DFT results

W3MoS2Te6 [Pm], +2% biaxial strain in the (001) plane / PBE+D3(BJ) / strain normal to the (001) plane: -2.522 %
matlockite (PbFCl) [#129], [001] axis strained uniaxially by -3% / GLLB-SC / calculated band gap: 5.93 eV; vs expt.: unstrained PbFCl (P4/nmm): band gap 5.2 eV (single crystal, reflection spectroscopy)
Ag3Bi [#221] / WC / volume: 20.0 Å³ per atom
BaTi2HfO6 [P4/mmm], at 8 GPa / r²SCAN / density of states within about 0.2 eV of the Fermi level: 0.450 states/eV per atom
ordered ZnSe0.5Te0.5 [#156], shear strain of +1.5% between the [11-20] and [1-100] directions / PBE / mean distance to the nearest neighbour: 2.534 Å / shortest distance from Se to its first shell of neighbours: 2.486 Å / longest distance from Se to its first shell of neighbours: 2.556 Å
KLaRu2S6 [#123] / MACE-MPA-0 (machine-learned potential) / formation energy: -0.76 eV per atom
BaTiSb2 [I4/mmm] / SevenNet-l3i5 (machine-learned potential) / bulk modulus: 40 GPa
ScGe2NbO8 [I-4], +2% uniaxial strain along [001] / PBEsol / calculated band gap: 2.99 eV
YScInN3 [#156] / PBE (remark: doubtful) / hole mass (harmonic mean over directions): 0.431 m_e
AgNO3 [#167], constrained to the NaNO3 lattice / r²SCAN / calculated band gap: 1.78 eV
NiCoN2Cl2 [#38] / rev-vdW-DF2 (remark: not the ground state) / density: 4.308 g/cm³ / mean distance to the nearest neighbour: 1.938 Å / lattice constant a: 3.487 Å / lattice constant b: 3.112 Å / lattice constant c: 15.38 Å / mean distance from the Co site to its 2 nearest neighbours: 1.783 Å
RbSrClI2 [P4/mmm], at 4 GPa / PBE / lowest optical phonon at the zone centre (negative if imaginary): -53.02 cm⁻¹ / mean electronic relative permittivity: 3.173 / long-wavelength refractive index (mean over directions): 1.781 / birefringence (extraordinary less ordinary index): -0.076
rock-salt GaN [Fm-3m] / AM05 (remark: without LO-TO splitting) / highest zone-center phonon: 246 cm⁻¹; vs expt.: GaN (F-43m): highest zone-centre phonon 552 cm⁻¹
PbSnO2 [#51] / r2SCAN+D3(BJ) / calculated band gap: 0.63 eV
cubic BaTiO3 [#221] / PBEsol+U / electron effective mass: 0.61 electron masses; vs expt.: BaTiO3 (phase not stated): electron mass 10 m_e (smallest effective mass, slightly oxygen-deficient)
IrCoSi4 [#166], P = 2 GPa / r²SCAN / density of states within about 0.2 eV of the Fermi level: 0.292 states/eV per atom
ordered W0.5Mo0.5S0.25Te1.75 [#6], [100] axis strained uniaxially by +2% / r²SCAN / hole mass (harmonic mean over directions): 1.621 m_e
TiZr2O6 [#139], constrained to the HfZr2O6 lattice / revPBE / calculated smallest direct gap: 1.486 eV
fluorite-type SiO2 [#225] / PBEsol / energy relative to the P3121 structure: 1120 meV/atom
SrAlSn [P63/mmc] / MACE-MPA-0 (machine-learned potential) / elastic constant C44: 32.39 GPa / Poisson's ratio (Hill average): 0.232 / longitudinal speed of sound in a polycrystal: 4.249 km/s / transverse speed of sound in a polycrystal: 2.510 km/s / elastic Debye temperature: 270.4 K
NbWMoSi6 [#107] / PBE / density of states within about 0.2 eV of the Fermi level: 0.221 states/eV per atom
CdZnGeO4 [Imma] / PBE / calculated band gap: 0.94 eV
alpha-Si3N4 [P31c], -1.5% uniaxial strain along [11-20], other dimensions held / PET-OMAD-S (machine-learned potential) / energy relative to the unstrained cell: 2.912 meV/atom / uniaxial stress, positive in tension: -5.978 GPa
chalcopyrite CuGaTe2 / WC / bulk modulus: 56 GPa; vs expt.: bulk modulus 44 GPa (chalcopyrite)
Mn4Ni3Pd [#229], P = 4 GPa / LDA / density of states within about 0.4 eV of the Fermi level: 0.897 states/eV per atom / largest spin moment on one atom: 2.982 μB
Sn6Ge2SSe5Te2 [Pm] / r²SCAN / hole mass (harmonic mean over directions): 0.512 m_e
fluorite-type AuGa2 / PBEsol / density: 9.928 g/cm³ / mean distance to the nearest neighbour: 2.634 Å / lattice constant a: 6.083 Å / mean distance from the Ga site to its 4 nearest neighbours: 2.634 Å; vs expt.: a = 6.076 Å
Ag2PdH4 [#139] / PBEsol (remark: without LO-TO splitting) / highest zone-center phonon: 1657 cm⁻¹
HfSnSe4, isolated sheet, constrained to the HfSnS4 lattice / PBEsol / work function: 5.47 eV
GeSb2SeTe3 [#160] / vdW-DF (remark: doubtful: the gap is so narrow that the bands may be inverted) / electron effective mass: 0.74 electron masses
ScSbTe3 [Cm], at 1 GPa / PBE+D3(BJ) / calculated band gap: 0.27 eV
vacancy-ordered double perovskite Cs2SnBr6 / PBEsol / calculated smallest direct gap: 1.263 eV